{"compound": "Ta2Nb7", "space_group": "C2/m", "system": "biaxially strained by -1% in the (100) plane", "method": "PET-MAD-S 1.6 (machine-learned potential)", "volume [Å3/atom]": 18.1}
{"compound": "SrHfF6", "space_group": "Fm-3m", "method": "GGA-PBEsol", "volume [Å3/atom]": 21.4, "lab value": "SrHfF6 (P21/c): volume 15.94 Å³/atom (293 K, diffraction)"}
{"compound": "Ti2Ni2Ga", "space_group": "Cmmm", "method": "SevenNet-l3i5 (machine-learned potential)", "remark": "doubtful: it relaxed to a cell whose proportions differ from the given one's by over 8%", "volume [Å3/atom]": 13.5}
{"compound": "SiO2", "space_group": "I-42d", "method": "SCAN+rVV10", "volume [Å3/atom]": 14.6, "lab value": "SiO2 (P3221): volume 12.58 Å³/atom (298 K, diffraction)"}
{"compound": "NaAsTe2", "space_group": "R3m", "method": "PET-MAD-S 1.6+D3(BJ) (machine-learned potential)", "volume [Å3/atom]": 28.2}
{"compound": "AgTaCu2", "space_group": "P-6m2", "method": "TM", "volume [Å3/atom]": 14.7}
{"compound": "V2W", "space_group": "I4/mmm", "method": "MACE-MPA-0 (machine-learned potential)", "volume [Å3/atom]": 14.4}
{"compound": "KZrF5", "space_group": "Immm", "system": "biaxially strained by -1% in the (001) plane", "method": "GGA-PBEsol", "volume [Å3/atom]": 19.9, "lab value": "unstrained KZrF5 (P-1): volume 13.64 Å³/atom (293 K, diffraction)"}